Computed values

HSE06@PBE predicts that the (100) surface of Mg3ZnO4 (space group I4/mmm) (10.7 Å film) has an electron affinity of 2.19 eV.
DFT-HSE06 gives the (11-20) surface of C7Si (space group P3m1) (6.6 Å film) (remark: doubtful: the step to a band edge, which was taken from another method's bands, may not hold here) an electron affinity of 5.12 eV.
PBE+D3(BJ) predicts that a two-dimensional crystal of hexagonal WSTe (space group #186) (1 layer) (remark: doubtful) has an electron affinity of 3.01 eV.
PBE+D3(BJ) gives a two-dimensional crystal of orthorhombic SnO (space group #31) (2 layers) an electron affinity of 3.12 eV. Experiment gives SnO (P4/nmm) an electron affinity of 3.8 eV (printed film about 4 nm thick, UPS).
optB88-vdW gives the (010) facet of monoclinic ordered Sc₀.₇₅Al₀.₂₅N (space group #12) (7.7 Å film) an electron affinity of 2.77 eV.
rev-vdW-DF2 predicts that a sheet of Ge2SSe (space group Pmc21) (2 layers) (remark: doubtful) has an electron affinity of 3.64 eV.
PBE0@PBE predicts that a two-dimensional crystal of beta-InSe (space group #194) (2 layers) has an electron affinity of 4.09 eV. As measured, InSe (layered, R3m) has an electron affinity of 4.45 eV (few layers).
PBE0@PBE gives a two-dimensional crystal of alpha-ZrNI (space group #59) (2 layers) an electron affinity of 3.60 eV.
PBE+D4 gives the (112̄0) facet of trigonal InGaPAs (space group #156) (4.1 Å film) an electron affinity of 3.75 eV.
DFT-PBE predicts that the (112̄0) facet of rhombohedral GeSiCSn (space group #160) (3.8 Å film) has an electron affinity of 4.02 eV.
DFT-PBEsol gives the (010) facet of orthorhombic CdHgZnTe₃ (space group #44) (9.0 Å film) an electron affinity of 3.95 eV.
PBE+D3 predicts that the (112̄0) facet of rhombohedral ordered Ga₀.₅Al₀.₅P (space group #160) (7.8 Å film) has an electron affinity of 4.22 eV.
HSE06@PBE predicts that a two-dimensional crystal of orthorhombic Ge₂NI (space group #31) (1 layer) has an electron affinity of 4.07 eV.
DFT-PBE predicts that the (100) facet of tetragonal Tl₂CdSnTe₄ (space group #121) (4.3 Å film) has an electron affinity of 4.51 eV.
rev-vdW-DF2 gives a sheet of Sn2SSe (space group Pmc21) (2 layers) (remark: doubtful) an electron affinity of 3.72 eV.
HSE06@PBE predicts that the (112̄0) facet of trigonal ordered ZnS₀.₅Se₀.₅ (space group #156) (3.9 Å film) has an electron affinity of 3.02 eV.
DFT-PBE predicts that a film, in (110) orientation, of AlSb (about 9 Å thick) has an electron affinity of 4.08 eV.
PBE0@PBE gives the (0001) facet of alpha-Ga₂O₃ (space group #167) (4.5 Å film) an electron affinity of 3.20 eV. When Ga2O3 (C2/m) is measured, the electron affinity is 4 eV (approximate).
DFT (LDA) gives a two-dimensional crystal of rhombohedral ordered InSe₀.₅S₀.₅ (space group #160) (4 layers) (remark: doubtful) an electron affinity of 5.54 eV.
rev-vdW-DF2 predicts that a two-dimensional crystal of monoclinic ordered Hf₀.₅Zr₀.₅S₂ (space group #12) (1 layer) has an electron affinity of 5.44 eV.
HSE06@PBE predicts that the (110) facet of tetragonal NaC (space group #142) (7.2 Å film) has an electron affinity of 1.30 eV.
HSE06@PBE gives a two-dimensional crystal of tetragonal CdTeMoO₆ (space group #113) (1 layer) an electron affinity of 4.22 eV.
PBE+D3 predicts that the (001) facet of NaCl-type MgTe (14.9 Å film) has an electron affinity of 4.46 eV.
vdW-DF-cx gives a two-dimensional crystal of monoclinic Bi₄InSbTe₉ (space group #8) (1 layer) (remark: doubtful) an electron affinity of 4.57 eV.